Computed values

AsNb<sub>6</sub>Si (Pm-3) / DFT (PBE) / density 8.144 g/cm³ / mean distance to the nearest neighbour 2.621 Å / lattice constant a 5.126 Å / mean distance from the Nb site to its 14 nearest neighbours 2.978 Å
WIrO4 (P-6m2) / r2SCAN+rVV10 / density of states within about 0.2 eV of the Fermi level 0.942 states/eV per atom
lutetium orthoaluminate (LuAlO<sub>3</sub>) (R32) / DFT-LDA / static permittivity 15 [measured: LuAlO3 (hexagonal): static permittivity 10 (film, accumulation capacitance)]
O<sub>4</sub>TeZn, two-dimensional structure / HSE06@PBE / calculated smallest direct gap 4.139 eV
Mo<sub>2</sub>N<sub>3</sub>W (P-3m1) / DFT (PBEsol) / lattice constant a 2.833 Å / lattice constant c 17.03 Å / density 11.72 g/cm³ / mean distance to the nearest neighbour 2.160 Å
AgRu (Cmmm), under an applied pressure of 9 GPa / DFT (PBEsol) / longest distance from Ru to its first shell of neighbours 2.731 Å / change in volume -4.111 %
GaIn<sub>3</sub>S<sub>2</sub>Se<sub>2</sub> (P3m1), -3% isotropic strain within the (0001) plane / HSE06@PBE / calculated band gap 1.9 eV
Ba<sub>2</sub>O<sub>6</sub>RuZr (P4/mmm), constrained to the Sr<sub>2</sub>ZrRuO<sub>6</sub> lattice / DFT (r2SCAN) / density of states within about 0.2 eV of the Fermi level 0.184 states/eV per atom / spin polarisation near the Fermi level -87.47 % / largest spin moment on one atom 1.480 μB
cadmium tin nitride (CdSnN<sub>2</sub>) (P-4m2), constrained to the ZnSnN<sub>2</sub> lattice / HSEsol / calculated smallest direct gap 0.634 eV
SSeTi (P3m1) / PBE+D3(BJ) / bulk modulus 42 GPa
GaInS<sub>6</sub>Y<sub>2</sub> (P-6m2), under an applied pressure of 1.5 GPa / HSE06@PBE / calculated band gap 1.3 eV
CdMg<sub>3</sub>O<sub>4</sub> (Pm-3m), (001) plane strained biaxially by +2%, remaining dimensions unchanged / HSE06@PBE / calculated smallest direct gap 4.391 eV
Al<sub>2</sub>BaHfO<sub>6</sub> (P4/mmm) / HSE06@PBE / calculated smallest direct gap 4.351 eV
CoTe<sub>2</sub>Zn (P-4m2), +3% isotropic strain within the (001) plane / DFT (PBEsol) / volume 26 Å³ per atom
hcp aluminium, strained +1.5% in shear between [1-100] and [11-20] / DFT-LDA / lowest optical phonon at the zone centre (negative if imaginary) 144.9 cm⁻¹
SiO2 (C2221), +2% uniaxial strain along [001] / DFT (r2SCAN) / volume 15 Å³ per atom [measured: unstrained SiO2 (C2221): volume 15.08 Å³/atom (diffraction)]
HfSe<sub>8</sub>Ti<sub>3</sub> (P-43m), constrained to the HfZr<sub>3</sub>Se<sub>8</sub> lattice / DFT (PBEsol) (remark: doubtful: the gap is so narrow that the bands may be crossed or inverted) / calculated smallest direct gap 0.018 eV
NiRuSi<sub>4</sub> (R-3m), under an applied pressure of 8 GPa / DFT-LDA / density of states within about 0.2 eV of the Fermi level 0.334 states/eV per atom
SiGe (Cm), at 0.5 GPa / MACE-MPA-0 (machine-learned potential) / volume 22 Å³ per atom
Hf<sub>2</sub>O<sub>8</sub>TiZr (P-4m2) / MACE-MPA-0 (machine-learned potential) / volume 11 Å³ per atom
titanium orthosilicate (TiSiO<sub>4</sub>) (P2) / revPBE (remark: doubtful) / hole mass (harmonic mean over directions) 2.233 m_e
MgO<sub>2</sub>Zn (P3m1), +1.5% isotropic strain within the (0001) plane / PET-MAD-S 1.6 (machine-learned potential) / energy relative to the unstrained cell 4.590 meV/atom / mean in-plane stress, positive in tension 3.958 GPa
HfSi<sub>4</sub>Ti<sub>2</sub>Zr (Pm), +3.6% isotropic strain within the (001) plane / SevenNet-0 (machine-learned potential) / energy relative to the unstrained cell 25.90 meV/atom / mean in-plane stress, positive in tension 6.859 GPa
TiTa (Cmmm) / DFT (PBE) / density of states within about 0.2 eV of the Fermi level 1.734 states/eV per atom / mean Fermi velocity 3.606 10⁵ m/s
HfTi2Ni3Sn3 (Imm2), +1.6% uniaxial strain along [001], other dimensions held / vdW-DF2 / calculated smallest direct gap 0.665 eV
In<sub>3</sub>N<sub>8</sub>Sc<sub>5</sub> (Pmm2), +0.8% uniaxial deformation along [010] / DFT (PBE) / longest distance from N to its first shell of neighbours 2.376 Å / mean transverse strain -0.225 %
BeCsF<sub>4</sub>Na (P6<sub>3</sub>) / SevenNet-0 (machine-learned potential) / elastic constant C44 12.41 GPa / Poisson's ratio (Hill average) 0.315 / longitudinal speed of sound in a polycrystal 3.405 km/s / transverse speed of sound in a polycrystal 1.768 km/s / elastic Debye temperature 222.2 K
CdCeNi<sub>4</sub> (F-43m), +1.5% uniaxial deformation along [001], cell otherwise fixed / DFT (PBE) / energy relative to the unstrained cell 1.704 meV/atom / uniaxial stress, positive in tension 2.602 GPa
KBiHf2O6 (Pmm2), -1.5% uniaxial strain along [100] / DFT (PBEsol) (remark: doubtful) / mean electron mass 1.22 electron masses
rock-salt magnesium monosulfide / DFT (PBE) / mean electronic relative permittivity 5.375 [measured: electronic permittivity 5.11 (rock-salt)]
D022 titanium trialuminide / DFT (PBE) / lowest optical phonon at the zone centre (negative if imaginary) 197.2 cm⁻¹
Heusler AlFe<sub>2</sub>Mn, constrained to the MnFe<sub>2</sub>Si lattice / DFT (r2SCAN) (remark: doubtful) / density of states within about 0.2 eV of the Fermi level 1.132 states/eV per atom / spin polarisation near the Fermi level -8.19 %